B2 cobalt aluminide
functional: PW91
density of states N(E) averaged over approximately E$_F$ ± 0.2 eV: 0.445 states/eV per atom
average Fermi velocity: 3.072 10⁵ m/s

BAlP$_2$ in P3m1
functional: PBE
remark: doubtful
static dielectric constant: 11

β-TiPt
functional: TPSS
density of states N(E) averaged over approximately E$_F$ ± 0.2 eV: 1.405 states/eV per atom
average Fermi velocity: 3.952 10⁵ m/s

Ta2NbMoP4 in Pmm2
functional: PET-OMAD-S (machine-learned potential)
E$_{form}$: -1.0 eV atom⁻¹

PbZnSe$_2$, ultrathin sheet, biaxial in-plane strain ε = +4.5%
functional: GLLB-SC
theoretical smallest valence-to-conduction band gap at the same k-point: 1.034 eV

CoAgCu$_3$ in I4mm, (001) biaxial strain, ε = +0.8%
functional: PBEsol
density of states N(E) averaged over approximately E$_F$ ± 0.2 eV: 0.702 states/eV per atom
electron spin polarization in an energy window around E$_F$: -60.79 %
maximum local spin moment: 1.556 μ_B
energy relative to the unstrained structure: 0.651 meV atom⁻¹
mean biaxial stress (tension positive): 1.034 GPa

ordered W$_{0.25}$Mo$_{0.75}$N in P-6m2, sheared by +3.38% between the [11-20] and [1-100] axes
functional: r2SCAN
density of states N(E) averaged over approximately E$_F$ ± 0.2 eV: 0.345 states/eV per atom

gallium oxide (Ga$_2$O$_3$) in C2/c, fixed Al$_2$O$_3$ cell
functional: PBEsol
remark: without LO-TO splitting
top zone-centre optical mode: 782 cm⁻¹
measured: unstrained Ga2O3 (monoclinic beta, C2/m): highest zone-centre phonon = 766.9 cm⁻¹ (single crystal, 293 K, polarized micro-Raman)

rutile tin dioxide, (001) biaxial strain, ε$_∥$ = +2%, ε$_⊥$ = 0
functional: PBEsol
lowest optical-branch frequency at the BZ center (negative for an imaginary mode): 127.5 cm⁻¹

NaBiV$_4$O$_{12}$ in P-1, pressure: 5 GPa
functional: PBE0
theoretical smallest valence-to-conduction band gap at the same k-point: 3.186 eV

AgGaSeTe, ultrathin sheet
functional: rSCAN
density of states N(E) averaged over approximately E$_F$ ± 0.2 eV: 0.628 states/eV per atom

BaFe$_2$HfO$_6$ in R3
functional: MACE-MPA-0 (machine-learned potential)
V/N: 13 A^3/atom

L10 NiFe, pressure: 9 GPa
functional: PET-OMat-S (machine-learned potential)
lowest optical-branch frequency at the BZ center (negative for an imaginary mode): 245.9 cm⁻¹

ordered ZnGe$_{0.25}$Si$_{0.75}$As$_2$ in P-4
functional: LDA
harmonic mean of the directional hole effective masses: 0.133 m₀

MgCdCr$_3$O$_8$ in P6$_3$mc
functional: PBE+U
maximum local spin moment: 2.270 μ_B

Sn2ZnO3 in Cmme
functional: LDA
lowest optical-branch frequency at the BZ center (negative for an imaginary mode): 27.48 cm⁻¹

Ta$_3$Se$_4$ in C2/m
functional: PET-OMat-S (machine-learned potential)
lowest optical-branch frequency at the BZ center (negative for an imaginary mode): 87.09 cm⁻¹

HgAl$_2$Te$_4$ in I-4, pressure: 2 GPa
functional: PBEsol
lattice parameter along the a axis: 5.995 angstrom
c: 11.63 angstrom
ρ$_{calc}$: 6.080 g/cm^3
average distance from each atom to its closest neighbor: 2.635 angstrom
measured: HgAl2Te4 (defect chalcopyrite, I-4) at ambient pressure: a = 6.004, c = 12.11 Å (298 K, structure assignment uncertain), density = 5.81 g/cm³ (structure assignment uncertain)

ordered Ta$_{0.5}$Nb$_{0.5}$Cr$_2$ in F-43m, (001) biaxial strain, ε = +2%
functional: r2SCAN
density of states N(E) averaged over approximately E$_F$ ± 0.2 eV: 0.867 states/eV per atom

ordered Ge$_{0.25}$Si$_{0.75}$ in P-4m2, (001) biaxial strain, ε = -3%
functional: PBE
remark: doubtful: so small a gap may close between the k-points
theoretical E$_g$: 0.0 eV

Ga2B2N3As in Pmm2
functional: PBE+D3(BJ)
lattice parameter along the a axis: 2.684 angstrom
b lattice parameter: 2.917 angstrom
c: 11.78 angstrom
ρ$_{calc}$: 5.008 g/cm^3
average distance from each atom to its closest neighbor: 1.764 angstrom

Y$_2$FeSbO$_7$ in Imma
functional: PBE+U
V/N: 12 A^3/atom

tetragonal germanium dioxide, ε_[001] = +2%, uniaxial
functional: PBE
average electron effective mass: 0.22 m₀

YNbSe$_2$Te$_2$ in P-6m2
functional: PBE+D3(BJ)
ρ$_{calc}$: 6.306 g/cm^3
average distance from each atom to its closest neighbor: 2.811 angstrom
lattice parameter along the a axis: 3.855 angstrom
c: 12.17 angstrom
average Nb-site bond length (6 nearest neighbors): 2.823 angstrom

monoclinic aluminum niobate, (001) biaxial strain, ε = -3%
functional: SevenNet-l3i5 (machine-learned potential)
lowest optical-branch frequency at the BZ center (negative for an imaginary mode): 121.2 cm⁻¹

Ni$_3$Cu$_3$Sn$_2$ in R3m, pressure: 20 GPa
functional: PBEsol
density of states N(E) averaged over approximately E$_F$ ± 0.2 eV: 0.402 states/eV per atom

germanium monosulfide (GeS), ultrathin sheet
functional: LDA
remark: doubtful
average electron effective mass: 0.19 m₀

BaPbHf$_2$O$_6$ in Pmm2
functional: MACE-MPA-0 (machine-learned potential)
lowest optical-branch frequency at the BZ center (negative for an imaginary mode): 28.76 cm⁻¹

Co$_7$Cu$_3$ in Amm2
functional: MEAM (force field)
remark: without LO-TO splitting
top zone-centre optical mode: 271 cm⁻¹

PtNi$_3$SiGe$_3$ in Pm, (001) biaxial strain, ε = -3.6%
functional: PBE
density of states N(E) averaged over approximately E$_F$ ± 0.2 eV: 0.378 states/eV per atom

Sr$_2$NbSnO$_6$ in P4/mmm
functional: PBEsol
density of states N(E) averaged over approximately E$_F$ ± 0.2 eV: 0.324 states/eV per atom

PtPdNi2Ge4 in Pm, +2% biaxial strain in the (001) plane
functional: r2SCAN
lattice parameter along the a axis: 5.651 angstrom
b lattice parameter: 3.634 angstrom
c: 5.910 angstrom
ρ$_{calc}$: 9.706 g/cm^3
average distance from each atom to its closest neighbor: 2.428 angstrom
shortest bond length from Pt to its first coordination sphere: 2.419 angstrom